Calculated properties

When SiO2 (P41212) is measured, the bulk modulus is 16.4 GPa (single crystal, Brillouin scattering). Calculations on low cristobalite (SiO2) with PBEsol yield a compression modulus of 14 GPa.
Calculations on WSiC2 [P-4m2, no. 115] with r²SCAN yield a density ρ of 8.309 g cm⁻³, a mean nearest-neighbour distance of 1.944 Å, an a of 3.147 Å, a unit-cell parameter c of 4.762 Å and a W-site bond length averaged over the 4 nearest neighbours of 2.037 Å.
With PBEsol, we obtain for NbTaMo [I4mm, no. 107] (at the lattice parameters of NbWMo) an intrinsic resistivity at 300 K of 8 uOhm cm.
Calculations on CsAu3Te2 [P-3m1] with GW (G0W0 from PBE) yield a calculated band gap Eg of 2.7 eV.
Calculations on BN [F-43m, no. 216] with RPBE yield an average electron effective mass of 0.39 m_0.
With RPBE, we obtain for VZrTiN3 [I4mm, no. 107] a mean density of states in a window of roughly ±0.2 eV centred on EF of 0.547 states/eV per atom.
In experiments on Li2PtAl (F-43m), a = 5.996 Å (diffraction). Calculations on Li2PtAl [F-43m, no. 216] with PBEsol yield a density ρ of 7.280 g cm⁻³, a mean nearest-neighbour distance of 2.595 Å, an a of 5.993 Å and a Pt-site bond length averaged over the 8 nearest neighbours of 2.595 Å.
With r²SCAN, we obtain for AuBiIn [F-43m, no. 216] a density ρ of 10.82 g cm⁻³, a mean nearest-neighbour distance of 2.961 Å, an a of 6.839 Å and a Bi-site bond length averaged over the 4 nearest neighbours of 2.961 Å.